Simulation summary

compound & symmetry & case & method & remark & result & expt. \\
\hline
MnHg2Te3 & Cm & +1.5% shear strain between [010] and [001] & DFT-PBE & - & maximum local spin moment 4.702 μ_B; strain-induced change in total energy 0.261 meV per atom; τ$_{shear}$ 0.156 GPa & - \\
LaCr$_9$Ge$_4$ & I4/mcm, No. 140 & - & DFT-PBE & - & maximum local spin moment 0.000 μ_B & - \\
spinel CuCr$_4$FeS$_8$ & - & - & DFT (r2SCAN) & - & maximum local spin moment 3.413 μ_B & ordered moment 3.06 μB (powder, for Fe, neutron diffraction) \\
VCr$_2$AlO$_6$ & R3, No. 146 & (0001)-plane biaxial strain: +2% & PBE+U & not the ground state & maximum local spin moment 3.049 μ_B & - \\
VSSe & - & sheet & PW91 & - & maximum local spin moment 0.892 μ_B & - \\
Na$_2$MnRhF$_7$ & Imma, No. 74 & - & PBE+U & - & maximum local spin moment 4.640 μ_B & - \\
Eu$_2$Zn$_{15}$Ge$_2$ & R$\bar{3}$m, No. 166 & - & PBE+U & - & maximum local spin moment 6.710 μ_B & - \\
cobalt(II) oxide & I$\bar{4}$m2, No. 119 & shear strain of +1.2% between the [110] and [001] directions & DFT-PBE & - & maximum local spin moment 2.139 μ_B; strain-induced change in total energy 0.217 meV per atom; τ$_{shear}$ 0.572 GPa & unstrained CoO (rock salt, Fm-3m): ordered moment 3.7 μB (for Co) \\